Calculated properties

- ZrMoTe₄ (P6̄m2): rev-vdW-DF2 volume 27.5 Å³/atom
- rock-salt PbTe (Fm3̄m): MS2 volume 33.3 Å³/atom; vs lab value: volume 33.60 Å³/atom (diffraction)
- Au₆CSi₂ (P6̄2m), P = 8 GPa: DFT (PBEsol) volume 15.1 Å³/atom
- Mg2CoZnO4 (P4mm): DFT (PBEsol) (remark: not the ground state) volume 9.4 Å³/atom
- ZrNbO4 (R-3m): DFT (PBEsol) volume 10.4 Å³/atom
- Hf₄ZrTa₅Si₆ (P3), +2.4% (0001) biaxial strain: PET-OMat-S (machine-learned potential) volume 18.0 Å³/atom
- PtNiAl₃ (P3m1): r2SCAN meta-GGA volume 14.8 Å³/atom
- CaSrHf₂O₆ (Amm2): MACE-MPA-0 (machine-learned potential) volume 14.2 Å³/atom
- ordered Zr₀.₂₅Ti₀.₇₅Si (Cmc2₁), -1.5% (100) biaxial strain: r2SCAN meta-GGA volume 15.2 Å³/atom
- Li₃PbC₂ (Imm2): DFT (PBE) volume 17.3 Å³/atom
- Cu3Au-type TaIr₃, +0.75% (001) biaxial strain: SCAN volume 14.4 Å³/atom; vs lab value: unstrained TaIr3 (Pm-3m): volume 14.70 Å³/atom (diffraction)
- WTaCSi (R3m): r2SCAN meta-GGA volume 13.5 Å³/atom
- ZrTiSiGe (Pmm2): PET-OMat-S (machine-learned potential) volume 17.2 Å³/atom
- ordered Co₃As₀.₅P₀.₅ (C2): DFT (PBEsol) volume 10.9 Å³/atom
- CrTi6C4Al (P-6m2), +1% biaxial strain in the (0001) plane: DFT (PBE) volume 12.7 Å³/atom
- AgInCuSn (Pm): DFT (PBEsol) volume 19.1 Å³/atom